Computed values

1. Pt1 S4 Zr1 (#10): PBE+D3(BJ) lattice constant a 5.608 Å, lattice constant b 3.609 Å, lattice constant c 5.829 Å, density 5.842 g/cm³, mean distance to the nearest neighbour 2.451 Å, β of the conventional cell 92.93 °
2. Pd4 Se1 (#114), biaxially strained by +0.5% in the (001) plane: r²SCAN lattice constant a 5.304 Å, lattice constant c 5.658 Å, density 10.53 g/cm³, mean distance to the nearest neighbour 2.479 Å, shortest distance from Pd to its first shell of neighbours 2.479 Å, longest distance from Pd to its first shell of neighbours 3.163 Å; vs lab value: unstrained Pd4 Se1 (P-421c): a = 5.23, c = 5.646 Å, density 10.74 g/cm³ (pycnometry)
3. Au3 Lu1 Pt1 Zr1 (#8), pressurized to 4 GPa: PBE lattice constant a 9.480 Å, lattice constant b 3.561 Å, lattice constant c 7.182 Å, density 15.53 g/cm³, mean distance to the nearest neighbour 2.849 Å, shortest distance from Pt to its first shell of neighbours 2.775 Å
4. Al2 As2 Ga1 Sb1 (#119), pressurized to 4 GPa: PBE lattice constant a 4.096 Å, lattice constant c 17.36 Å, density 4.508 g/cm³, mean distance to the nearest neighbour 2.483 Å, shortest distance from Sb to its first shell of neighbours 2.600 Å, longest distance from Sb to its first shell of neighbours 2.600 Å
5. Cr3 N5 Ta1 V1 (#8), +3.6% [010] uniaxial strain: PBEsol lattice constant a 11.51 Å, lattice constant b 2.843 Å, lattice constant c 5.380 Å, density 8.676 g/cm³, mean distance to the nearest neighbour 2.003 Å, shortest distance from Ta to its first shell of neighbours 2.078 Å
6. Mn3 O1 Pt1 (#115), +1.6% [110] uniaxial strain: r²SCAN lattice constant a 4.015 Å, lattice constant c 4.203 Å, density 9.217 g/cm³, mean distance to the nearest neighbour 2.189 Å, shortest distance from Mn to its first shell of neighbours 2.010 Å, longest distance from Mn to its first shell of neighbours 2.103 Å
7. C1 Sn1 (#160), biaxially strained by +1.5% in the (0001) plane: PBE lattice constant a 3.649 Å, lattice constant c 43.85 Å, density 6.441 g/cm³, mean distance to the nearest neighbour 2.209 Å, shortest distance from C to its first shell of neighbours 2.207 Å, longest distance from C to its first shell of neighbours 2.225 Å
8. Ge1 Hg1 O3 (#155): PBEsol lattice constant a 5.502 Å, lattice constant c 13.45 Å, density 9.076 g/cm³, mean distance to the nearest neighbour 1.990 Å, shortest distance from Hg to its first shell of neighbours 2.194 Å, longest distance from Hg to its first shell of neighbours 2.194 Å
9. Ag1 Al1 O8 Pt3 (#160), biaxially strained by -2% in the (0001) plane: PBEsol lattice constant a 5.984 Å, lattice constant c 14.47 Å, density 9.415 g/cm³, mean distance to the nearest neighbour 1.988 Å, shortest distance from Al to its first shell of neighbours 1.931 Å, longest distance from Al to its first shell of neighbours 2.159 Å
10. Ba3 Hf1 O9 Ti2 (#65), +2% [100] uniaxial strain: PBE lattice constant a 5.890 Å, lattice constant b 17.26 Å, lattice constant c 4.087 Å, density 6.636 g/cm³, mean distance to the nearest neighbour 2.182 Å, shortest distance from Hf to its first shell of neighbours 2.044 Å
11. ordered HgSe0.4Te0.6 (#5), biaxially strained by -3% in the (001) plane: PBE lattice constant a 14.09 Å, lattice constant b 6.318 Å, lattice constant c 10.15 Å, density 7.656 g/cm³, mean distance to the nearest neighbour 2.747 Å, shortest distance from Hg to its first shell of neighbours 2.700 Å
12. ordered Sc0.75In0.25N (#123): PBEsol lattice constant a 3.191 Å, lattice constant c 9.089 Å, density 5.486 g/cm³, mean distance to the nearest neighbour 2.225 Å
13. TiAl2 (Cmmm), -1% uniaxial strain along [010]: PBE lattice constant a 3.939 Å, lattice constant b 12.03 Å, lattice constant c 4.018 Å, density 3.554 g/cm³, mean distance to the nearest neighbour 2.723 Å, shortest distance from Al to its first shell of neighbours 2.708 Å; vs lab value: TiAl2 (Cmmm): a = 3.959, b = 12.094 Å (diffraction, on the paper's own axes); unstrained TiAl2 (I41/amd): density 3.512 g/cm³ (X-ray density)
14. Nb1 O8 Ru1 W2 (#65): PBEsol lattice constant a 6.860 Å, lattice constant b 6.908 Å, lattice constant c 5.581 Å, density 8.661 g/cm³, mean distance to the nearest neighbour 1.974 Å, shortest distance from O to its first shell of neighbours 1.944 Å
15. O5 Ta2 (#65), -1% [010] uniaxial strain: PBE lattice constant a 3.893 Å, lattice constant b 13.02 Å, lattice constant c 3.891 Å, density 7.443 g/cm³, mean distance to the nearest neighbour 1.947 Å, shortest distance from O to its first shell of neighbours 1.907 Å; vs lab value: unstrained O5 Ta2 (rhombic): density 8.2 g/cm³
16. Al2 Co2 La5 Sn1 (#63): PBE lattice constant a 14.31 Å, lattice constant b 6.807 Å, lattice constant c 10.81 Å
17. Cs2CdZnO3 (Pc), +3% biaxial strain in the (100) plane: PBEsol lattice constant a 6.176 Å, lattice constant b 6.705 Å, lattice constant c 7.165 Å, density 6.126 g/cm³, mean distance to the nearest neighbour 2.271 Å, shortest distance from Cs to its first shell of neighbours 2.801 Å
18. 8H-SiC (#186), +0.8% [1-100] uniaxial strain: PBE lattice constant a 3.113 Å, lattice constant c 20.23 Å, density 3.153 g/cm³, mean distance to the nearest neighbour 1.898 Å, shortest distance from C to its first shell of neighbours 1.897 Å, longest distance from C to its first shell of neighbours 1.905 Å; vs lab value: unstrained SiC (8H, P63mc): a = 3.079, c = 20.147 Å (300 K); unstrained SiC (phase not stated): density 3.217 g/cm³ (298 K)
19. O9 Sr3 Ti2 Zr1 (#65): r²SCAN lattice constant a 5.636 Å, lattice constant b 16.91 Å, lattice constant c 4.016 Å, density 5.151 g/cm³, mean distance to the nearest neighbour 2.113 Å, shortest distance from Ti to its first shell of neighbours 1.931 Å
20. hexagonal ZnS, +1% [0001] uniaxial strain: PBE lattice constant a 3.838 Å, lattice constant c 6.370 Å, density 3.983 g/cm³, mean distance to the nearest neighbour 2.360 Å, shortest distance from Zn to its first shell of neighbours 2.360 Å, longest distance from Zn to its first shell of neighbours 2.373 Å; vs lab value: unstrained ZnS (wurtzite 2H, P63mc): a = 3.82, c = 6.26 Å (synthetic), density 4.089 g/cm³ (X-ray density)
21. Al1 As6 In7 P2 (#6), pressurized to 2 GPa: PBE lattice constant a 8.494 Å, lattice constant b 4.243 Å, lattice constant c 11.97 Å, density 5.165 g/cm³, mean distance to the nearest neighbour 2.558 Å, shortest distance from In to its first shell of neighbours 2.547 Å
22. P4 Tl1 Y3 Zn1 (#215), pressurized to 3 GPa: PBE lattice constant a 6.344 Å, density 4.296 g/cm³, mean distance to the nearest neighbour 2.610 Å, shortest distance from Zn to its first shell of neighbours 2.494 Å, longest distance from Zn to its first shell of neighbours 2.494 Å, change in volume -6.516 %
23. Co3 Ru3 Ta1 W1 (#99), biaxially strained by +0.75% in the (001) plane: r²SCAN lattice constant a 3.770 Å, lattice constant c 7.367 Å, density 13.40 g/cm³, mean distance to the nearest neighbour 2.593 Å, shortest distance from W to its first shell of neighbours 2.604 Å, longest distance from W to its first shell of neighbours 2.681 Å
24. Mo1 N6 W5 (#25): PBE lattice constant a 2.866 Å, lattice constant b 8.723 Å, lattice constant c 4.983 Å, density 14.65 g/cm³, mean distance to the nearest neighbour 2.171 Å, shortest distance from Mo to its first shell of neighbours 2.227 Å